Calculated properties

Within mBEEF, tetragonal Y₃ScAl₄ (P4/mmm, tetragonal) is found to have a near-Fermi-level density of states (DOS, window half-width ≈ 0.2 eV) of 0.313 states/eV per atom.
Within LDA, monoclinic Mo₂V₂S₃Se₅ (Pm, monoclinic) is found to have a near-Fermi-level density of states (DOS, window half-width ≈ 0.4 eV) of 0.554 states/eV per atom.
A neutral Sc-on-Cu antisite in Ba3Sc2Cu2O5S2 (I4/mmm) (28-atom cell) was studied in B1WC (remark: doubtful: the moment doesn't fit the electron count, so bands are partly filled on this k-mesh), where its calculated maximum bandgap in the neighbourhood of the Fermi energy equals 2.390 eV, its calculated highest occupied to lowest unoccupied eigenvalue gap equals 0.000 eV, its total spin magnetic moment of the cell equals 1 Bohr magnetons and its largest single-site spin moment (m_max) equals 0.340 Bohr magnetons. As measured, undoped Ba3Sc2Cu2O5S2 (I4/mmm) has a band gap of 3.27 eV (powder, diffuse reflectance).
A Ga-for-Ge substitution (Ga_Ge) in hexagonal Zr₃Nb₂Ge₃ (P6₃/mcm, hexagonal) (sublattice concentration 1/12) was studied in r2SCAN+SOC, where its near-Fermi-level density of states (DOS, window half-width ≈ 0.4 eV) equals 0.532 states/eV per atom.